Calculated properties

1. tetragonal Y2NBi (space group P4/nmm): MACE-MPA-0 (machine-learned potential) cell volume per atom 23 Å³/atom
2. monoclinic PtTaNbTe6 (space group Cm): BEEF-vdW cell volume per atom 29 Å³/atom
3. trigonal TlCdCrCl6 (space group P312): DFT (r2SCAN) cell volume per atom 29 Å³/atom
4. tetragonal CaY2GaO (space group P4/mmm): mBEEF cell volume per atom 21 Å³/atom
5. CsCaHClF (space group Pmmm): MS0 cell volume per atom 24 Å³/atom
6. tetragonal YFePdSi2 (space group I-4m2): SevenNet-l3i5 (machine-learned potential) cell volume per atom 16 Å³/atom
7. orthorhombic Ti3Ni4Ge2Sn2 (space group Immm): SevenNet-l3i5 (machine-learned potential) cell volume per atom 15 Å³/atom
8. Au (space group C2/m): PET-OMat-S (machine-learned potential) cell volume per atom 18 Å³/atom; vs expt.: Au (Fm-3m): volume 16.88 Å³/atom (293 K, diffraction)
9. orthorhombic Mg5Rh6Si (space group Cmmm): SevenNet-0 (machine-learned potential) cell volume per atom 15 Å³/atom
10. tetragonal IrSn4 (space group P4/nbm): DFT (r2SCAN) cell volume per atom 23 Å³/atom; vs expt.: IrSn4 (I41/acd): volume 22.66 Å³/atom (diffraction)
11. Ta2WN3 (space group P-6m2): DFT (r2SCAN) cell volume per atom 11 Å³/atom
12. monoclinic Zr2TiS4Se2 (space group Cm): r²SCAN+D3(BJ) cell volume per atom 22 Å³/atom
13. rhombohedral SnSbSe3 (space group R-3): rev-vdW-DF2 cell volume per atom 28 Å³/atom
14. orthorhombic BaSr3O8 (space group Immm): DFT (r2SCAN) cell volume per atom 15 Å³/atom
15. monoclinic MgCd3S3Se (space group Cm): DFT-PBEsol cell volume per atom 25 Å³/atom
16. rhombohedral Mo2Ru5 (space group R-3m): DFT (r2SCAN) cell volume per atom 14 Å³/atom
17. tetragonal BaEuTi2O5 (space group I4mm): DFT-PBEsol cell volume per atom 13 Å³/atom
18. Li3PSSe3 (space group Cm): DFT (r2SCAN) cell volume per atom 22 Å³/atom
19. rhombohedral Pt2NiAg (space group R-3m): PET-OMat-S (machine-learned potential) cell volume per atom 15 Å³/atom
20. tetragonal Hf2Ti3CN4 (space group I4mm): DFT-PBEsol cell volume per atom 10 Å³/atom
21. tetragonal LiSrBi (space group P4/nmm): DFT (r2SCAN) cell volume per atom 29 Å³/atom
22. hexagonal KSrSb (space group P63/mmc): DFT (LDA) cell volume per atom 33 Å³/atom
23. monoclinic Ti4Tl3InSn4 (space group Cm): DFT-PBEsol cell volume per atom 21 Å³/atom
24. La2RhPtP2 (space group P-6m2): r²SCAN+D3(BJ) cell volume per atom 21 Å³/atom
25. monoclinic Sr4PdAu3Zn4 (space group Pm): DFT (r2SCAN) cell volume per atom 23 Å³/atom
26. monoclinic W2O3Br4 (space group C2/m): rev-vdW-DF2 cell volume per atom 23 Å³/atom
27. trigonal AuPd2InSn2 (space group P-3m1): DFT (r2SCAN) cell volume per atom 20 Å³/atom
28. monoclinic In3Ga3SeTe5 (space group Cm): PET-OMAD-S+D3(BJ) (machine-learned potential) cell volume per atom 29 Å³/atom
29. LaOCl (space group P4/nmm): DFT-PBEsol cell volume per atom 19 Å³/atom; vs expt.: volume 19.46 Å³/atom (diffraction)
30. monoclinic TaV4S8 (space group C2/m): DFT-PBEsol (remark: doubtful: it relaxed to a cell whose proportions differ from the given one's by over 8%) cell volume per atom 16 Å³/atom
31. tetragonal Sc5Co4Cu (space group P4/mmm): r²SCAN+rVV10 cell volume per atom 15 Å³/atom
32. Zr2AgAuZn4 (space group Amm2): hybrid DFT (HSE06) cell volume per atom 17 Å³/atom